Task: estimate the DFT-HSE06 result for Tl$_3$MnO$_6$ (R$\bar{3}$, No. 148).
Answer: cell volume per atom 13.6 Å^3/atom

Q: What does r2SCAN+rVV10 give for Cu$_2$MgSiSe$_4$ (Pmn2$_1$, No. 31)?
A: The cell volume per atom is 21.7 Å^3/atom.
In the lab, it shows a volume of 21.98 Å³/atom (293 K, diffraction).

Task: estimate the r2SCAN+rVV10 result for InGeAs (Imm2).
Answer: cell volume per atom 26.3 Å^3/atom

Task: estimate the DFT-r2SCAN result for GaCr$_3$S$_6$ (I4$_1$/amd, No. 141).
Answer: cell volume per atom 18.5 Å^3/atom

Q: What does optB86b-vdW give for HfAu (P4/nmm)?
A: The cell volume per atom is 19.1 Å^3/atom.

Task: estimate the DFT-r2SCAN result for FeTi$_3$S$_6$ (P$\bar{3}$1c, No. 163).
Answer: cell volume per atom 18.0 Å^3/atom

Task: estimate the r2SCAN+rVV10 result for dolomite CaMg(CO$_3$)$_2$ (R$\bar{3}$, No. 148).
Answer: cell volume per atom 10.5 Å^3/atom
In experiments on it, the volume is 10.65 Å³/atom (diffraction).

Q: What does DFT-r2SCAN give for CuHg$_2$AlS$_4$ (I$\bar{4}$, No. 82)?
A: The cell volume per atom is 21.8 Å^3/atom.

Q: What does DFT-r2SCAN give for CeSb (Fm-3m)?
A: The cell volume per atom is 34.2 Å^3/atom.

Task: estimate the DFT-r2SCAN result for Ca$_5$Ga$_6$O$_{14}$ (Cmc2$_1$, No. 36).
Answer: cell volume per atom 13.6 Å^3/atom

Task: estimate the DFT-r2SCAN result for MgTi$_4$Co$_5$ (P4/mmm, No. 123).
Answer: cell volume per atom 13.4 Å^3/atom

Task: estimate the DFT-HSE06 result for α-ZnP2 (P43212).
Answer: cell volume per atom 20.0 Å^3/atom
As measured, ZnP2 (P43212) has a volume of 19.99 Å³/atom (diffraction).

Task: estimate the r2SCAN+U+rVV10 result for Li7W5O16 (P1).
Answer: cell volume per atom 10.3 Å^3/atom

Q: What does DFT-r2SCAN give for Cu$_2$ZnGeSe$_2$S$_2$ (Pmn2$_1$, No. 31)?
A: The cell volume per atom is 20.1 Å^3/atom.

Task: estimate the r2SCAN+rVV10 result for ZnGa$_2$GeN$_4$ (I$\bar{4}$2m, No. 121).
Answer: cell volume per atom 11.3 Å^3/atom

Task: estimate the r2SCAN+U result for Cu$_2$FeO$_2$(BO$_3$) ludwigite.
Answer: cell volume per atom 9.8 Å^3/atom

Q: What does DFT-r2SCAN give for Hf$_3$ZrN (Cm, No. 8)?
A: The cell volume per atom is 18.8 Å^3/atom.

Q: What does DFT-r2SCAN give for CsAsCl4 (P21)?
A: The cell volume per atom is 33.7 Å^3/atom.

Q: What does r2SCAN+rVV10 give for K$_2$CuAs (Cmcm, No. 63)?
A: The cell volume per atom is 27.1 Å^3/atom.

Q: What does DFT-r2SCAN give for SrAg$_9$Al$_2$ (I4$_1$/amd, No. 141)?
A: The cell volume per atom is 19.1 Å^3/atom.

Q: What does r2SCAN+D4 give for Ge$_5$Te$_6$ (C2/m, No. 12) (spin-restricted)?
A: The cell volume per atom is 27.0 Å^3/atom.

Q: What does DFT-r2SCAN give for SrInAl (C2/m, No. 12)?
A: The cell volume per atom is 27.4 Å^3/atom.

Task: estimate the DFT-r2SCAN result for quaternary Heusler MnCoNiSn (F-43m).
Answer: cell volume per atom 13.8 Å^3/atom

Task: estimate the DFT-HSE06 result for Ba$_3$NiTa$_2$O$_9$ (P$\bar{3}$m1, No. 164).
Answer: cell volume per atom 13.5 Å^3/atom
In the lab, Ba3NiTa2O9 (P-3m1) shows a volume of 13.53 Å³/atom (diffraction).

Q: What does DFT-r2SCAN give for Zn3MnCr8Se16 (R3m)?
A: The cell volume per atom is 21.1 Å^3/atom.

Q: What does r2SCAN+rVV10 give for wurtzite BP (P6$_3$mc, No. 186)?
A: The cell volume per atom is 11.6 Å^3/atom.
When BP (F-43m) is measured, the volume is 11.68 Å³/atom (diffraction).

Task: estimate the r2SCAN+rVV10 result for AuInI$_4$ (I$\bar{4}$, No. 82).
Answer: cell volume per atom 38.9 Å^3/atom

Q: What does DFT-r2SCAN give for NaLaO$_2$ (I4$_1$/amd, No. 141)?
A: The cell volume per atom is 16.4 Å^3/atom.

Task: estimate the DFT-HSE06 result for BaW$_2$O$_6$ (C2/m, No. 12).
Answer: cell volume per atom 15.1 Å^3/atom

Task: estimate the DFT-r2SCAN result for Sc$_3$OsC$_4$ (Immm, No. 71).
Answer: cell volume per atom 11.5 Å^3/atom
As measured, it has a volume of 11.51 Å³/atom (293 K, diffraction).

Q: What does r2SCAN+rVV10 give for Ag$_3$SbO$_4$ (C222$_1$, No. 20)?
A: The cell volume per atom is 13.6 Å^3/atom.

Task: estimate the r2SCAN+rVV10 result for Rb7NbAs4 (Pmn21).
Answer: cell volume per atom 35.4 Å^3/atom
When Rb7NbAs4 (Pmn21) is measured, the volume is 36.18 Å³/atom (diffraction).